Simulation summary

According to PET-MAD-S 1.6 (machine-learned potential), Sr2ZrTiO6 (space group I4/m) (-1% uniaxial strain along [001]) has a V/N of 12.8 Å³ per atom. At the r2SCAN+rVV10 level, Hf1 O6 Sn1 Zn2 (space group #146) (pressure: 16 GPa) shows a hole effective mass (harmonic mean over directions) of 2.852 m₀. According to HSE03, 2H-GeC (wurtzite input cell) has a calculated min. direct gap of 3.777 eV. According to r2SCAN, ordered Sn₀.₁₂₅Si₀.₈₇₅C (space group #8) ([001]–[010] shear strain: +3%) has a hole effective mass (harmonic mean over directions) of 0.689 m₀, a ΔE vs. the undeformed cell of 5.559 meV per atom and a shearing stress of 5.410 GPa. At the LDA level, C15 Au₂Pb shows a VRH Poisson's ratio of 0.386, a vL (polycrystal) of 3.243 km/s, a transverse wave speed cT in a polycrystalline solid of 1.399 km/s and a Debye temperature from elastic constants of 172.2 K. When Au2Pb (Pbcn) is measured, the Debye temperature is 140 K (from the low-temperature heat capacity, on a single crystal). At the AM05 level, ReTe2 (space group Pa-3) (remark: doubtful) shows a density of states within about 0.4 eV of the Fermi energy of 0.987 states/eV per atom. At the SevenNet-0 (machine-learned potential) level, ordered GeS₀.₅Se₀.₅ (space group #166) shows a K0 of 57 GPa. At the PBE level, Al1 C1 Nb1 Ti1 (space group #164) ((0001) in-plane biaxial strain of +0.75%) shows a density of states within about 0.2 eV of the Fermi energy of 0.313 states/eV per atom. At the PBEsol level, zabuyelite (Li₂CO₃) (space group #15) (remark: doubtful) shows a hole effective mass (harmonic mean over directions) of 5.251 m₀. At the PBEsol level, ordered CdS₀.₅Se₀.₂₅Te₀.₂₅ (space group #160) (under biaxial strain of +2% in the (0001) plane, other dimensions fixed) shows a mean distance to the closest neighbouring atom of 2.606 angstrom, a minimum distance from Cd to its nearest neighbors of 2.535 angstrom and a maximum first-shell bond length around cadmium of 2.834 angstrom. At the PBEsol level, ZrN (space group Fm-3m) (on the lattice of NbN) (remark: without LO-TO splitting) shows a highest optical phonon frequency at Γ of 619 cm-1. According to PBEsol, PdS (space group P63mc) (remark: doubtful: it includes the strain energy of another functional's geometry) has an energy difference ΔE with respect to the P42/m phase of 300.3 meV per atom. According to optB86b-vdW, Ag2 Nb2 O3 Se3 (space group #146) has a density of states within about 0.2 eV of the Fermi energy of 0.529 states/eV per atom. According to PBEsol, Heusler MnNi2Sb (space group Fm-3m) has a magnetization M of 0.96 μB per atom. When MnNi2Sb (Fm-3m) is measured, the saturation moment per atom is 0.88 μB (L21, spontaneous magnetisation at 4.2 or 5 K). At the PBE level, Fe7 Mn8 Ni1 (space group #221) shows a lattice parameter a of 5.649 angstrom. At the PBEsol level, Ga1 Ru6 Sn1 (space group #187) (same cell size and shape as Mn₆GaSn) shows a mean distance to the closest neighbouring atom of 2.567 angstrom and an average of the 12 shortest interatomic distances from the Ru site of 2.596 angstrom. According to SevenNet-l3i5 (machine-learned potential), Ba2 O6 Sc1 Ta1 (space group #123) has a K0 of 141 GPa. At the mBJ level, BaSr2Hf3O9 (space group P4/mmm) shows an electron effective mass of 0.56 m₀. According to PBE, ordered Sn₀.₃Si₀.₂Ge₀.₅ (space group #160) (uniaxially strained by -0.8% along [0001]) has a V/N of 26.6 Å³ per atom. At the PBEsol level, S5 Ta1 V1 (space group #6) (pressure: 1.5 GPa) shows a density of states within about 0.2 eV of the Fermi energy of 0.466 states/eV per atom. At the PBEsol level, SiSn (space group P63mc) shows a K0 of 62 GPa. According to optB88-vdW, Pt1 Se4 Sn1 (space group #164) has a density of states within about 0.2 eV of the Fermi energy of 0.157 states/eV per atom. At the PBEsol level, C49 TiSi₂ (uniaxially strained by -1% along [010]) shows a density of states within about 0.2 eV of the Fermi energy of 0.274 states/eV per atom. According to SevenNet-0 (machine-learned potential), ordered In₀.₅Ga₀.₅Sb (space group #123) (remark: without LO-TO splitting) has a highest optical phonon frequency at Γ of 95 cm-1. At the PBE level, Au1 Ti1 (space group #221) (same cell size and shape as TiFe) shows a magnetization M of 0.00 μB per atom. According to PBEsol, beta-SiC ((111) in-plane biaxial strain of +1%) (remark: without LO-TO splitting) has a highest optical phonon frequency at Γ of 780 cm-1. Experiment gives unstrained SiC (3C (zinc blende), F-43m) a highest zone-centre phonon of 797.5 cm⁻¹ (292 K, FTIR reflectance). At the r2SCAN level, fluorite-type SrCl₂ shows a VRH Poisson's ratio of 0.325, a vL (polycrystal) of 4.353 km/s, a transverse wave speed cT in a polycrystalline solid of 2.219 km/s and a Debye temperature from elastic constants of 242.4 K. When SrCl2 (Fm-3m) is measured, the Poisson's ratio is 0.292, the longitudinal speed of sound is 4.284 km/s (fluorite, 298 K, isotropic Hill average from single-crystal constants, Brillouin scattering elastic constants), the transverse speed of sound is 2.173 km/s (fluorite, single crystal, 298 K, isotropic Hill average from single-crystal elastic constants, Brillouin scattering) and the Debye temperature is 236.7 K (fluorite, single crystal, 298 K, from elastic constants, isotropic Hill average from single-crystal elastic constants, Brillouin scattering). According to PBEsol, Hf1 K1 La1 O6 Ti1 (space group #216) has an electron effective mass of 0.60 m₀. According to LDA, Ca3NAs (space group Pm-3m) has a calculated Eg of 0.57 eV. At the PET-OMat-S (machine-learned potential) level, Al2 N1 V3 (space group #213) (remark: without LO-TO splitting) shows a highest optical phonon frequency at Γ of 577 cm-1. At the PBEsol level, Cu2 Ge1 Te4 Zn1 (space group #121) (uniaxially strained by +1.5% along [001]) (remark: without LO-TO splitting) shows a highest optical phonon frequency at Γ of 220 cm-1. At the LDA level, Mo1 N2 Ti1 (space group #187) ((0001) in-plane biaxial strain of +1.6%) shows a V/N of 9.7 Å³ per atom.